formula	space group	system	theory	volume [Å³/atom]	measured
gamma-La	-	-	DFT (PBEsol)	35.0	La (Fm-3m): volume = 37.30 Å³/atom (diffraction)
CuAu-ordered InGaP2	P-4m2	-	MACE-MPA-0 (machine-learned potential)	23.8	-
Al2PAs	Pmn21	-	PET-OMat-S+D3(BJ) (machine-learned potential)	21.5	-
Sn7C	P-43m	-3% biaxial strain in the (001) plane	GFN1-xTB (tight binding)	28.0	-
cubic perovskite SnMgO$_3$	-	-	DFT (PBEsol)	12.7	-
B20 CoGe	P2$_1$3, #198	P = 20 GPa	DFT (r2SCAN)	11.0	-
hexagonal Cr$_2$Rb$_2$CsF$_9$	P6$_3$/mmc, #194	-	PBE+U	18.3	-
cubic SnSi$_2$	Fm-3m, #225	-	PET-OMAD-S (machine-learned potential)	22.4	-